crystal & space group & system & functional & remark & calculated band gap E$_g$ [eV] & measured \\
\hline
Rb4PtPdC4 & P-3m1 & - & PBE0@PBE & - & 3.04 & - \\
Mn$_2$LiSe$_4$ & Fd-3m & - & PBE & - & 0.00 & - \\
K4PtNiH4 & P4/mmm & -2% uniaxial strain along [110] & B3LYP & - & 1.24 & - \\
Sn3S4Se2 & - & sheet, on the lattice of Mo3S4Se2 & PBE & - & 0.00 & - \\
ordered Sn$_{0.5}$Ge$_{0.25}$Si$_{0.25}$O$_2$ & C2 & - & HSE06@PBE & - & 4.37 & - \\
MoNbS$_4$ & P2/m & at 1 gigapascals & GFN1-xTB (tight binding) & - & 0.00 & - \\
NiBN$_2$ & P-6m2 & - & PBE & - & 0.00 & - \\
BiNbLi$_2$O$_6$ & R3 & +3.6% (0001) biaxial strain & HSE06@PBE & - & 2.54 & - \\
B1 lithium chloride & - & - & r²SCAN & - & 7.27 & band gap 9.5 eV (approximate, exciton absorption not clearly separated, optical absorption) \\
Al$_2$S$_2$Te & I4$_1$md & constrained to the Ga$_2$S$_2$Te lattice & LDA & - & 2.58 & - \\
AsSbSeTe$_2$ & - & atomically thin sheet, constrained to the ScSbSeTe$_2$ lattice & HSEsol & doubtful: the step to a band edge, which was taken from another method's bands, may not hold here & 0.91 & - \\
ordered Ba$_{0.5}$Sr$_{0.5}$HfO$_3$ & P4/mmm & - & LDA & - & 3.48 & - \\
ScYSi$_2$O$_7$ & C2 & -0.8% (100) biaxial strain & GW (G0W0@PBE) & - & 7.49 & - \\
NaLuO$_2$ & R-3m & at 1.5 gigapascals & r²SCAN & - & 1.81 & - \\
V$_2$Nd$_2$O$_7$ & Fd-3m & +1.5% (001) biaxial strain & PBEsol & - & 0.00 & - \\
ordered In$_{0.25}$Ga$_{0.75}$Te$_{0.25}$Se$_{0.75}$ & P3m1 & at 1.5 gigapascals & HSE06+D3(BJ) & - & 0.60 & - \\
Ti$_{11}$MgSi$_8$ & P4/m & under biaxial strain of +1.6% in the (001) plane, other dimensions fixed & LDA & - & 0.00 & - \\
ordered Hg$_{0.5}$Zn$_{0.5}$S & P3m1 & under uniaxial strain of -1.6% in the [0001] direction & PBE & - & 0.44 & - \\
AlInO3 & R-3c & - & PBE & - & 1.97 & - \\
SnVSr$_2$S$_6$ & P-3m1 & - & PBEsol & - & 0.00 & - \\
PbLi$_3$ & Fm-3m & constrained to the Li$_3$Au lattice & WC & - & 0.00 & - \\
HfSnSi2O8 & I-4m2 & +3% shear strain between [100] and [001] & HSE06@PBE & - & 4.40 & - \\
Ga2AlAs3 & Imm2 & - & HSE06@PBE & - & 1.70 & - \\
PbSi$_2$S & Cm & - & r2SCAN+rVV10 & - & 0.00 & - \\
MoTaSe$_3$Te & - & atomically thin sheet, in-plane strain: +2%, biaxial & WC & - & 0.00 & - \\
Ni$_3$CoSi$_8$ & Cmmm & +2% [001] uniaxial strain, lateral dimensions fixed & PBE & - & 0.00 & - \\
Mn$_3$CdLi$_2$O$_8$ & R-3m & - & PBE & - & 0.93 & - \\
MgBi2SnO6 & Cm & - & PBE & - & 2.65 & - \\
diamond (carbon) & - & at 1.5 gigapascals & HSE06 & - & 5.59 & C (diamond, Fd-3m) at ambient pressure: band gap 5.3 eV (298 K) \\
ordered W$_{0.5}$Mo$_{0.5}$Se$_{1.75}$Te$_{0.25}$ & Pm & -1% (001) biaxial strain & PBE0@PBE & - & 1.84 & - \\
CuAuO2 & R-3m & - & PBEsol & - & 0.00 & - \\
germanium dioxide (GeO$_2$) & Cc & -1.5% (001) biaxial strain & mBJ & - & 6.03 & unstrained GeO2 (rutile, P42/mnm): band gap 4.68 eV (10 K, optical absorption) \\